Calculated properties

crystal  symmetry  theory  calculated bandgap [eV]  lab value
VBO₄  I-4  r2SCAN meta-GGA  3.31  -
Ba2Si3O6(TeO3)2  P213  HSE06 hybrid DFT  5.27  -
Ga₂SrO₄  Pnma  HSE06 hybrid DFT  4.68  Ga2SrO4 (phase not stated): optical gap = 4.7 eV (optical absorption)
tetragonal perovskite TiSnO3  P4mm  DD-RSH-CAM with spin-orbit coupling  2.76  TiSnO3 (R-3): band gap = 1.82 eV (powder, diffuse reflectance)
Zr₆BeI₁₂  R-3  r2SCAN meta-GGA  1.05  -
HgB₂Se₂  P-3m1  HSE06 hybrid DFT  0.69  -
SnCs₂Te₄  C2  r2SCAN+rVV10  1.46  -
ScAgSe₂  Fd-3m  HSE06 hybrid DFT  1.98  -
NH₄CuSO₃  R-3  r2SCAN+U  4.36  -
Al₂GaZn₂  I4/mmm  vdW-DF-cx  0.00  -
Cu2Si  Fm-3m  r2SCAN meta-GGA  0.00  -
V₄Ta₂O₉  P3c1  r2SCANh  1.61  -
Ga₃ZnCu₃  R3m  r2SCAN meta-GGA  0.00  -
MgGe4S2  P2/m  HSE06+D3  0.87  -
thortveitite-type In₂Si₂O₇  -  HSE06 hybrid DFT  4.75  -
InSc₃S₆  R3  HSE06 hybrid DFT  2.40  -